Simulation summary

* CoCu2 (P2/m), (001) surface, 18.5 Å film: HSE06 (remark: doubtful: it includes the strain energy of another functional's geometry) surface energy 1.67 J m⁻²
* chalcopyrite P2SiZn (I-42d), substitutional Pb on the Si site, 1 of 8 replaced: TM (remark: doubtful: it includes the strain energy of another functional's geometry) energy of substitution 1.87 eV
* chalcopyrite CdSnP2 (I-42d): GW (G₀W₀@r2SCAN) computed largest gap near EF 0.893 eV, computed occupied-unoccupied gap 0.893 eV [experiment: band gap = 1.17 eV (chalcopyrite, 298 K, direct)]
* ScRh4Ga3 intermetallic (Pmmm): r2SCAN+rVV10+SOC density of states within about 0.4 eV of the Fermi energy 0.288 states/eV per atom
* TaIrRh intermetallic (P63/mmc), (10-10) facet, slab thickness = 3.8 Å: vdW-DF2 computed electronic band gap 0.00 eV
* MgY2S3 (magnesium yttrium sulfide) (P-3m1), (10-10) facet, slab thickness = 9.8 Å: PBEsol (remark: doubtful) density of states within about 0.2 eV of the Fermi energy 0.473 states/eV per atom
* L10 FeNi (P4/mmm), (110) surface, 5.2 Å film: PBEsol workfunction 4.76 eV
* CuIn2Sb2 (P21/c): HISS+SOC density of states within about 0.2 eV of the Fermi energy 0.294 states/eV per atom
* ordered CoAl0.5Ga1.5 (Pn-3m): r2SCAN mass per unit volume 6.699 g/cc, mean nearest-neighbour distance 2.424 Å, a-axis lattice constant 5.599 Å, mean interatomic distance between aluminum and its 4 nearest neighbouring atoms 2.424 Å, mean interatomic distance between gallium and its 4 nearest neighbouring atoms 2.424 Å
* CoCu2GeO5 (C2/m): r2SCAN mass per unit volume 5.337 g/cc, mean nearest-neighbour distance 1.836 Å, a-axis lattice constant 9.759 Å, cell parameter along the b axis 6.063 Å, length of lattice vector c 8.072 Å, cell angle beta (conventional cell) 118.1 degrees
* LiCl (lithium chloride) (F-43m), substitutional Cd on the Li site, 1 of 27 replaced: r2SCAN energy of substitution 3.79 eV
* Au2O3Si (Cc): PBEsol CBM effective mass 0.91 mₑ
* HfAuAl (P31m), neutral He interstitial, 27-atom cell: HSE06 density of states within about 0.4 eV of the Fermi energy 0.260 states/eV per atom
* TiMo3 intermetallic (Cmmm), neutral Ti-on-Mo antisite (next to 6 Mo and 2 Ti), 36-site supercell, μ_Mo at the Mo-rich limit: r2SCAN E_f 0.09 eV
* Au5Sn intermetallic (C2/m): PBEsol reflectivity at 589 nm 74.08 %, absorption index k at 193 nm 1.819
* Y2Al3Si2 (yttrium aluminum silicide) (C2/m): r2SCAN+D3(BJ) cell volume per atom 18.7 Å^3/atom [experiment: volume = 19.11 Å³/atom (293 K, diffraction)]